Task: estimate the DFT (PBEsol) result for TaMn<sub>4</sub>Au [F-43m].
Answer: volume 12.5 Å³ per atom

Q: What does DFT (PBEsol) give for Mo<sub>5</sub>Ru<sub>3</sub>Ni<sub>2</sub> [Cm]?
A: The volume is 13.8 Å³ per atom.

Task: estimate the PET-OMat-S (machine-learned potential) result for Ga2SbAs [Pmn21].
Answer: volume 26.8 Å³ per atom

Task: estimate the SevenNet-l3i5 (machine-learned potential) result for TaNb<sub>2</sub>Mo<sub>8</sub> [C2/m].
Answer: volume 16.4 Å³ per atom

Q: What does HISS give for ScPt<sub>2</sub>Ni [I4/mmm] (remark: doubtful)?
A: The volume is 15.2 Å³ per atom.

Q: What does rev-vdW-DF2 give for C4H8N2S2 [C2/c]?
A: The volume is 9.4 Å³ per atom.
Experimentally, it has a volume of 9.57 Å³/atom (273 K, diffraction).

Q: What does PET-OMat-S (machine-learned potential) give for PdNi2 [C2/m]?
A: The volume is 12.4 Å³ per atom.

Task: estimate the DFT (PBEsol) result for ScAl<sub>6</sub>GaN<sub>8</sub> [P3m1].
Answer: volume 11.0 Å³ per atom

Q: What does DFT (PBEsol) give for Ca<sub>2</sub>NiCd<sub>3</sub>Ga<sub>4</sub> [P-4m2]?
A: The volume is 20.4 Å³ per atom.

Task: estimate the r2SCAN meta-GGA result for InB3N2As2 [Cm] (at 3 GPa).
Answer: volume 12.9 Å³ per atom

Q: What does DFT (PBEsol) give for nickel(II) selenite (NiSeO<sub>3</sub>) [Pnma] (remark: not the ground state)?
A: The volume is 10.6 Å³ per atom.

Task: estimate the DFT (PBEsol) result for YZrNO<sub>2</sub> [I2<sub>1</sub>2<sub>1</sub>2<sub>1</sub>] (at 8 gigapascals).
Answer: volume 12.5 Å³ per atom

Q: What does HSEsol give for Ti3Mo4 [I4/mmm] (-1.6% biaxial strain in the (001) plane)?
A: The volume is 15.2 Å³ per atom.

Task: estimate the DFT-LDA result for Cu<sub>4</sub>Cd<sub>3</sub>GeBi<sub>4</sub> [P-43m].
Answer: volume 21.4 Å³ per atom

Task: estimate the r2SCAN meta-GGA result for TaNb<sub>2</sub>Cr<sub>4</sub>Mo [Pmmm].
Answer: volume 14.4 Å³ per atom

Q: What does PET-OMat-S (machine-learned potential) give for IrCo<sub>4</sub> [C2/m] (-1.6% axial strain in the [100] direction)?
A: The volume is 11.6 Å³ per atom.

Task: estimate the r2SCAN meta-GGA result for MoNiCu<sub>5</sub> [Cm].
Answer: volume 12.0 Å³ per atom

Task: estimate the PET-OMat-S+D3(BJ) (machine-learned potential) result for β-arsenic(III) telluride [R-3m].
Answer: volume 27.2 Å³ per atom
In experiments on As2Te3 (C2/m), the volume is 28.47 Å³/atom (diffraction).

Task: estimate the r2SCAN meta-GGA result for Fe<sub>2</sub>CoAl<sub>2</sub>Ga<sub>2</sub> [Fmmm] (-3% (001) biaxial strain).
Answer: volume 12.2 Å³ per atom

Q: What does rev-vdW-DF2 give for In<sub>7</sub>GaSe<sub>4</sub>S<sub>4</sub> [P3m1] (+0.75% axial strain in the [0001] direction)?
A: The volume is 27.9 Å³ per atom.

Q: What does r2SCAN meta-GGA give for Ba<sub>2</sub>SrHf<sub>3</sub>O<sub>9</sub> [P4/mmm] (at 3 gigapascals)?
A: The volume is 14.0 Å³ per atom.

Task: estimate the EAM (force field) result for Mo6Co [R-3m] (at 1.5 GPa).
Answer: volume 15.2 Å³ per atom

Q: What does PET-MAD-S 1.6 (machine-learned potential) give for W<sub>2</sub>Ru<sub>3</sub>Ni [Cm] (-1.2% (100) biaxial strain)?
A: The volume is 13.8 Å³ per atom.

Q: What does DFT (PBEsol) give for bismuth oxysulphide (Bi<sub>2</sub>O<sub>2</sub>S) [Pnnm] (at 6 gigapascals)?
A: The volume is 16.4 Å³ per atom.